formula & symmetry & system & method & remark & result & measured \\
\hline
Al$_4$As$_3$Sb & R3m, No. 160 & P = 4 GPa & PBEsol & - & mean electron effective mass 0.31 m_e & - \\
VSnS$_4$ & Imma, No. 74 & - & MACE-MPA-0 (machine-learned potential) & - & volume 22 Å³/atom & - \\
MgPb4SSe4 & I4mm & +0.8% biaxial strain in the (110) plane & MACE-MPA-0 (machine-learned potential) & - & energy relative to the unstrained cell 1.045 meV/atom; mean in-plane stress, positive in tension 0.716 GPa & - \\
PtS$_2$ (platinum disulfide) & - & two-dimensional crystal & HSE06@PBE & - & calculated band gap 2.6 eV & - \\
GeSi$_3$ & P2/m, No. 10 & +0.5% axial strain in the [100] direction & GFN1-xTB (tight binding) & without LO-TO splitting & highest zone-center phonon frequency 442 cm-1 & Si0.75Ge0.25 (diamond-type random alloy, Fd-3m): highest zone-centre phonon = 502 cm⁻¹ (film, 300 K, Raman scattering) \\
OsSb2 & Pnnm & +2% uniaxial strain along [100], other dimensions held & PBEsol & doubtful: the gap is so narrow that the bands may be inverted & mean electron effective mass 0.65 m_e & - \\
Au (gold) & R-3m, No. 166 & - & LDA & - & density of states within about 0.2 eV of the Fermi level 0.292 states/eV per atom; mean Fermi velocity 12.68 10⁵ m/s & - \\
MoPt & P-6m2, No. 187 & -1% (0001) biaxial strain & PBEsol & - & lattice constant a 2.751 Å; lattice constant c 4.514 Å; density 16.33 g/cm³; mean distance to the nearest neighbour 2.751 Å; shortest distance from Pt to its first shell of neighbours 2.751 Å; longest distance from Pt to its first shell of neighbours 2.760 Å & unstrained MoPt (phase not stated): density = 15.7 g/cm³ (approximate) \\
Ti$_2$N$_2$O & Cmc2$_1$, No. 36 & -3% axial strain along [001] at fixed cross-section & PBE & doubtful & hole mass (harmonic mean over directions) 2.128 m_e & - \\
NbSSe & - & two-dimensional crystal, both in-plane lattice constants changed by +1.5% & LDA & without LO-TO splitting & highest zone-center phonon frequency 362 cm-1 & - \\
YSc2In2N5 & R3m & - & PET-OMAD-S (machine-learned potential) & - & bulk modulus 178 GPa & - \\
alpha-Ti & P63/mmc & +1% uniaxial strain along [1-100] & PBE & - & mean transverse strain -0.339 % & - \\
SnSiO$_4$ & Cmmm, No. 65 & - & PET-OMat-S (machine-learned potential) & - & volume 10 Å³/atom & - \\
Cs2CdTe2O6 & R-3m & - & SCAN & - & calculated band gap 3.9 eV & - \\
ZrW2 & Fd-3m & -3.6% biaxial strain in the (001) plane & MACE-MPA-0 (machine-learned potential) & - & lowest optical phonon at the zone centre (negative if imaginary) 100.3 cm⁻¹ & - \\
CuPt-ordered Ga$_2$PAs & - & +1% axial strain in the [11-20] direction & PET-OMAD-S (machine-learned potential) & - & energy relative to the unstrained cell 0.638 meV/atom; uniaxial stress, positive in tension 0.999 GPa & - \\
KScNiF$_6$ & Imma, No. 74 & - & PBE+U & - & volume 17 Å³/atom & - \\
ScGaN$_2$ & R-3m, No. 166 & - & HSE06 & - & calculated band gap 2.6 eV & - \\
Rb$_2$MnV$_2$O$_7$ & P-42$_1$m, No. 113 & - & r²SCAN & - & largest spin moment on one atom 4.430 μB & - \\
CuAgN2O4 & Cm & - & PBE & doubtful & lattice constant a 7.902 Å; lattice constant b 4.454 Å & - \\
HfNbN2 & P-6m2 & - & LDA & - & formation energy -1.8 eV/atom & - \\
Cu$_2$CdSnO$_4$ & C2/m, No. 12 & -3.6% (100) biaxial strain & PBE+D3 & - & volume 14 Å³/atom & - \\
Ti$_3$W$_3$C$_5$ & Cm, No. 8 & - & PET-OMat-S (machine-learned potential) & without LO-TO splitting & highest zone-center phonon frequency 727 cm-1 & - \\
Co2CuAg & P3m1 & - & PBE & - & density 9.220 g/cm³; mean distance to the nearest neighbour 2.507 Å; lattice constant a 2.643 Å; lattice constant c 8.615 Å; mean distance from the Ag site to its 12 nearest neighbours 2.719 Å & - \\
Se (selenium) & P3$_1$21, No. 152 & P = 4 GPa & CHGNet 0.3.0 (machine-learned potential) & - & volume 25 Å³/atom & Se (P21/c) at ambient pressure: volume = 29.81 Å³/atom (299 K, diffraction) \\
NbMoCN & P3m1, No. 156 & -1.2% (0001) biaxial strain & PBE & - & strain normal to the (0001) plane 0.567 % & - \\
LaYAl$_2$O$_6$ & I-42m, No. 121 & +1% (100) biaxial strain & r²SCAN+D3(BJ) & - & calculated smallest direct gap 4.092 eV & - \\
ZrNbO$_4$ & Pmc2$_1$, No. 26 & - & MACE-MPA-0 (machine-learned potential) & without LO-TO splitting & highest zone-center phonon frequency 562 cm-1 & - \\
Ga$_5$BAs$_6$ & P3m1, No. 156 & -1.5% (10-10) biaxial strain & GFN1-xTB (tight binding) & - & volume 22 Å³/atom & - \\
K2NaAsCl6 & Fm-3m & at a pressure of 2 GPa & PBEsol & - & mean electron effective mass 0.50 m_e & - \\
PbSiGe2 & R3m & -1% uniaxial strain along [1-100] & PET-OMat-S (machine-learned potential) & - & energy relative to the unstrained cell 0.494 meV/atom; uniaxial stress, positive in tension -0.580 GPa & - \\
Si2GeSn & Pm & +4.5% biaxial strain in the (010) plane, other dimensions held & PBE & without LO-TO splitting & highest zone-center phonon frequency 385 cm-1 & - \\